When Ba3LaAu4 (P4/mmm) is calculated with hybrid DFT (HSE06), the calculated VBM–CBM gap is 0.00 eV. We ran DD-r2SCANH on Be3PbS4 (P-43m, No. 215) and found that its calculated VBM–CBM gap is 1.63 eV. When Ruddlesden–Popper Li2SrNb2O7 (I4/mmm, No. 139) is calculated with DD-r2SCANH, the calculated VBM–CBM gap is 3.61 eV. When C2H6Zn (P21/c, No. 14) (external pressure of 4 GPa) is calculated with GW (G0W0 from r2SCAN), the calculated VBM–CBM gap is 6.02 eV. When HfZrV6Ge4 (Amm2, No. 38) is calculated with hybrid DFT (HSE06), the calculated VBM–CBM gap is 0.00 eV. When Cs2NaNbOF5 (I4mm, No. 107) (-1% [110] uniaxial strain) is calculated with DFT (LDA), the calculated VBM–CBM gap is 0.00 eV. When fluorite-type PbO2 (external pressure of 4.5 GPa) is calculated with GW (G0W0 from PBEsol), the calculated VBM–CBM gap is 0.00 eV. As measured, PbO2 (β, P42/mnm) at ambient pressure has an optical gap of 1.7 eV. We ran r2SCAN+SOC on Ru2CuAl6 (C2/m, No. 12) (Immm-type ordering) and found that its calculated VBM–CBM gap is 0.00 eV. We ran TASK on O (P42/mnm, No. 136) (external pressure of 4 GPa) and found that its calculated VBM–CBM gap is 1.70 eV. When MnCo2Fe9 (P4/mmm) is calculated with HSE03 (remark: doubtful: the cell isn't fully relaxed), the calculated VBM–CBM gap is 0.00 eV. We ran B1WC on zinc blende HgTe ((110)-plane biaxial strain: -2%) (remark: doubtful: the k-mesh, or the interpolation on it, may be too coarse) and found that its calculated VBM–CBM gap is 0.34 eV. Measurements on unstrained HgTe (zincblende, F-43m) find a band gap of 0.0 eV (298 K, zero-gap, direct). When LuBiO4 (P21/c, No. 14) (-1% [001] uniaxial strain) is calculated with PBE0, the calculated VBM–CBM gap is 3.13 eV. We ran hybrid DFT (HSE06) on Ta5Sb (P2/m, No. 10) and found that its calculated VBM–CBM gap is 0.00 eV. We ran LAK on TiTaRu2Al4 (P4mm, No. 99) and found that its calculated VBM–CBM gap is 0.00 eV. When BaLa2Nb2O9 (I4/mmm, No. 139) (+1% [100] uniaxial strain) is calculated with mBEEF, the calculated VBM–CBM gap is 1.99 eV. We ran DD-r2SCANH on UN2O4Br4 (P-1, No. 2) and found that its calculated VBM–CBM gap is 3.03 eV. When Mn3O (P6322) is calculated with DFT-PBEsol (remark: not the ground state), the calculated VBM–CBM gap is 0.00 eV. When CmPd3 (Pm-3m, No. 221) (+1.5% [110] uniaxial strain) is calculated with DFT-PBEsol, the calculated VBM–CBM gap is 0.00 eV. When MgMoN2 (P63/mmc, No. 194) is calculated with DFT-PBEsol, the calculated VBM–CBM gap is 0.73 eV. When TiSTe (I212121, No. 24) is calculated with DFT (r2SCAN), the calculated VBM–CBM gap is 0.64 eV. We ran hybrid DFT (HSE06) on Cs2NiTeO6 (P-3m1, No. 164) (external pressure of 8 GPa) and found that its calculated VBM–CBM gap is 3.18 eV. When POI3 (Pmn21, No. 31) (+1.5% [001] uniaxial strain) is calculated with DD-RSH-CAM (remark: doubtful: the differences between the cells may be largely numerical noise or rounding), the calculated VBM–CBM gap is 4.41 eV. When Ti2Mn2VNiAl2 (P-4m2, No. 115) is calculated with DFT-PBEsol (remark: doubtful), the calculated VBM–CBM gap is 0.00 eV. When LuCoNiAs2 (P4/nmm, No. 129) (in the LaCoNiAs2 lattice) is calculated with DFT (r2SCAN), the calculated VBM–CBM gap is 0.00 eV. When TcAgF6 (R-3, No. 148) is calculated with DFT (LDA), the calculated VBM–CBM gap is 0.00 eV. When C16H6Cl2N4 (P21/c, No. 14) is calculated with MS-PBEl, the calculated VBM–CBM gap is 1.67 eV. We ran r2SCAN-L on ScPtCo2 (P4/mmm, No. 123) and found that its calculated VBM–CBM gap is 0.00 eV. When Co4Pt5Zn (P4/mmm, No. 123) is calculated with PBEsol+DMFT, the calculated VBM–CBM gap is 0.00 eV. We ran revPBE0 on Pb4SSe3 (R-3m) and found that its calculated VBM–CBM gap is 1.41 eV. We ran hybrid DFT (HSE06) on VMo2Si3C6 (P3m1, No. 156) (+3% uniaxial deformation along [1-100], cell otherwise fixed) and found that its calculated VBM–CBM gap is 0.00 eV. When Y2O3 (Pbca, No. 61) (in the In2O3 lattice) is calculated with GW (G0W0 from PBE), the calculated VBM–CBM gap is 6.13 eV. In experiments on unstrained Y2O3 (bixbyite, Ia-3), the band gap is 5.5 eV. We ran HSE06+D3 on WSeS (C2/m, No. 12) (C2/m atomic arrangement with 65% mixed pairs) and found that its calculated VBM–CBM gap is 1.60 eV. Experimentally, WSeS (P3m1) has an optical gap of 1.9 eV (film, 1 layer, 0 K, photoluminescence).